[r²SCAN] Ag3MgF6 [P21/c] (remark: the magnetic order is undecided): maximum atomic magnetic moment μ_max = 0.53 Bohr magnetons, μ0M = 0.09 T, min(E_non-FM) − EFM = 0.0 meV per magnetic atom
[r2SCAN+U] Co5Fe3(PO4)6 [P-1]: maximum atomic magnetic moment μ_max = 3.97 Bohr magnetons, μ0M = 0.00 T, min(E_non-FM) − EFM = -8 meV per magnetic atom
[r²SCAN] PrMgSn [Pnma] (remark: 4f moments left out): maximum atomic magnetic moment μ_max = 0.26 Bohr magnetons, μ0M = 0.10 T, absolute value of the spin polarization at EF = 28 %, min(E_non-FM) − EFM = 13 meV per magnetic atom; vs measured: ordered moment 3.03 μB (polycrystal, for Pr, 2 K, neutron powder diffraction)
[r2SCANh] Mg15PtS16 [Im-3m]: maximum atomic magnetic moment μ_max = 1.04 Bohr magnetons, μ0M = 0.00 T
[r2SCANh] SrMn2P2 [I4/mmm]: maximum atomic magnetic moment μ_max = 3.94 Bohr magnetons, μ0M = 0.00 T
[r²SCAN] Ta6Fe7 [R3m]: maximum atomic magnetic moment μ_max = 2.75 Bohr magnetons, μ0M = 0.15 T, absolute value of the spin polarization at EF = 29 %, min(E_non-FM) − EFM = -76.5 meV per magnetic atom
[r²SCAN] Zr2IrAl3 [P63/mmc]: maximum atomic magnetic moment μ_max = 0.38 Bohr magnetons, μ0M = 0.16 T, absolute value of the spin polarization at EF = 31 %, min(E_non-FM) − EFM = 16 meV per magnetic atom
[r²SCAN] Ni2CrSe4 [C2/m]: maximum atomic magnetic moment μ_max = 2.78 Bohr magnetons, μ0M = 0.00 T, absolute value of the spin polarization at EF = 0.00 %
[r2SCANh] Lu6MnIn5O18 [Cm] (remark: the magnetic order is undecided): maximum atomic magnetic moment μ_max = 3.28 Bohr magnetons, μ0M = 0.12 T, min(E_non-FM) − EFM = 0.0 meV per magnetic atom
[r2SCAN+U] CaMnP2O7 [P-1]: maximum atomic magnetic moment μ_max = 4.30 Bohr magnetons, μ0M = 0.00 T, min(E_non-FM) − EFM = -2 meV per magnetic atom
[HSE06] Mo13O33 [C2]: maximum atomic magnetic moment μ_max = 0.47 Bohr magnetons, μ0M = 0.00 T
[r2SCAN+U] GeW7Si16O48 [C2] (remark: the magnetic order is undecided): maximum atomic magnetic moment μ_max = 0.92 Bohr magnetons, μ0M = 0.19 T, min(E_non-FM) − EFM = 0.0 meV per magnetic atom
[r²SCAN] Fe7Ni5 [P4/mmm]: maximum atomic magnetic moment μ_max = 3.02 Bohr magnetons, μ0M = 1.99 T, absolute value of the spin polarization at EF = 61 %, min(E_non-FM) − EFM = 40 meV per magnetic atom
[r2SCAN+U] Ni2TiO4 [Fd-3m]: maximum atomic magnetic moment μ_max = 1.69 Bohr magnetons, μ0M = 0.64 T, min(E_non-FM) − EFM = 1 meV per magnetic atom
[r2SCANh] NiGa15Si8Te8 [C2]: maximum atomic magnetic moment μ_max = 0.20 Bohr magnetons, μ0M = 0.00 T
[r²SCAN] MnCo5Ge2 [I4/mmm]: maximum atomic magnetic moment μ_max = 3.45 Bohr magnetons, μ0M = 1.31 T, absolute value of the spin polarization at EF = 6 %, min(E_non-FM) − EFM = 33 meV per magnetic atom
[r2SCAN+rVV10] Ce2Te5 [Cmcm] (remark: the magnetic order is undecided): maximum atomic magnetic moment μ_max = 1.00 Bohr magnetons, μ0M = 0.10 T, absolute value of the spin polarization at EF = 48 %, min(E_non-FM) − EFM = 2 meV per magnetic atom; vs measured: ordered moment 0.85 μB (for Ce, at 1.7 K, by neutron diffraction, on a powder, on one Ce site, the other having almost none)
[r²SCAN] V3Te4 [C2/m] (remark: the magnetic order is undecided): maximum atomic magnetic moment μ_max = 2.31 Bohr magnetons, μ0M = 0.48 T, absolute value of the spin polarization at EF = 98 %, min(E_non-FM) − EFM = 1 meV per magnetic atom
[r²SCAN] Ho2GaSi [P21/m] (remark: 4f moments left out; the magnetic order is undecided): maximum atomic magnetic moment μ_max = 0.06 Bohr magnetons, μ0M = 0.04 T, absolute value of the spin polarization at EF = 9 %
[r²SCAN] Ce3B2N4 [Immm] (remark: the magnetic order is undecided): maximum atomic magnetic moment μ_max = 0.83 Bohr magnetons, μ0M = 0.21 T, absolute value of the spin polarization at EF = 67 %, min(E_non-FM) − EFM = 2 meV per magnetic atom
[r2SCAN+U+rVV10] VO2(M1) [P21/c] (remark: the magnetic order is undecided): maximum atomic magnetic moment μ_max = 0.82 Bohr magnetons, μ0M = 0.40 T, min(E_non-FM) − EFM = 0.3 meV per magnetic atom
[r²SCAN] Cu12RhO4(PO4)3 [P1] (remark: the magnetic order is undecided): maximum atomic magnetic moment μ_max = 0.27 Bohr magnetons, μ0M = 0.05 T, absolute value of the spin polarization at EF = 14 %, min(E_non-FM) − EFM = 0.0 meV per magnetic atom
[r²SCAN] Fe2Ni5 [C2/c]: maximum atomic magnetic moment μ_max = 3.08 Bohr magnetons, μ0M = 1.46 T, absolute value of the spin polarization at EF = 67 %, min(E_non-FM) − EFM = 46 meV per magnetic atom
[r2SCANh] La16FeO16Se3S8 [Cm] (remark: the magnetic order is undecided): maximum atomic magnetic moment μ_max = 2.68 Bohr magnetons, μ0M = 0.05 T